DFT results

chalcopyrite MgSiN2 in I-42d, +1.5% biaxial strain in the (001) plane by MACE-MPA-0 (machine-learned potential) => atomic volume 10.9 Å3/atom
WHfO5 in Pmm2 by DFT-PBEsol => atomic volume 14.0 Å3/atom
ZrSi2O6 in C222 by PET-OMAD-S (machine-learned potential) => atomic volume 17.1 Å3/atom
Ag3Co in Pmm2, -3% uniaxial strain along [100] by EAM (force field) => atomic volume 15.6 Å3/atom
V4CN3 in Pm-3m, -1.2% uniaxial strain along [001] by PET-OMat-S (machine-learned potential) => atomic volume 8.8 Å3/atom
Zn5Mg3S7Se in P3m1, -2% biaxial strain in the (11-20) plane by DFT-PBEsol => atomic volume 20.4 Å3/atom
SnGe5N8 in Pm, -3.6% biaxial strain in the (001) plane by DFT (r2SCAN) => atomic volume 12.4 Å3/atom
SnAg3 in Pm-3m by DFT (r2SCAN) => atomic volume 18.8 Å3/atom; vs experimental value: SnAg3 (Pmmn): volume = 18.49 Å³/atom (diffraction)